DFT results

| crystal | space group | case | method | remark | result | observed |
|---|---|---|---|---|---|---|
| ScLuO₃ | C2/m | - | PBE | - | me* 1.25 m_e | - |
| HgZnSTe | P3m1 | - | PET-OMAD-S+D3(BJ) (machine-learned potential) | - | E_f -0.26 eV per atom | - |
| perovskite barium stannate | - | -1% uniaxial strain along [001] | PET-OMat-S (machine-learned potential) | - | mean atomic volume 14.6 Å3/atom | unstrained BaSnO3 (Pm-3m): volume 13.87 Å³/atom (diffraction) |
| Sr₂HgB₂O₆ | R3̄m | -2% biaxial strain in the (0001) plane | r2SCAN | - | theoretical E_gap 1.86 eV | - |
| HfZr₃S₈ | I4̄2m | - | PBEsol | - | mean atomic volume 20.1 Å3/atom | - |
| B2 AlPt | - | - | PBEsol | - | density of states within about 0.2 eV of the Fermi energy 0.333 states/eV per atom | - |
| WMo₂S₄TeSe | - | two-dimensional structure, +3% biaxial strain in its plane | PBE0@PBE | doubtful | VBM depth below vacuum 5.75 eV | - |
| La2WO6 | P212121 | - | r2SCAN | - | a-axis lattice constant 5.475 angstrom; unit-cell edge length b 9.424 angstrom; cell parameter along the c axis 10.38 angstrom; ρ 6.920 g/cm^3; average nearest-neighbour interatomic distance 2.031 angstrom; min. La–1NN distance 2.356 angstrom | - |
| LaCN₂Cl | P2₁/m | +3% biaxial strain in the (001) plane | PBEsol | - | mean atomic volume 16.1 Å3/atom | unstrained LaCN2Cl (P21/m): volume 15.92 Å³/atom (diffraction) |
| Ba₂TiRuO₆ | P4/mmm | -0.5% biaxial strain in the (001) plane | LDA | - | density of states within about 0.2 eV of the Fermi energy 0.388 states/eV per atom | - |
| Lu₄Ti₃O₁₂ | R3̄ | - | SevenNet-l3i5 (machine-learned potential) | - | bulk modulus B 159 GPa | - |
| Ti₂NbCN₂ | P3m1 | - | PET-OMAD-S (machine-learned potential) | - | c44 192.2 GPa; ν (Hill average) 0.246; longitudinal wave speed cL in a polycrystal 8.656 km/s; transverse acoustic velocity vT in polycrystalline form 5.025 km/s; θD^el 773.0 K | - |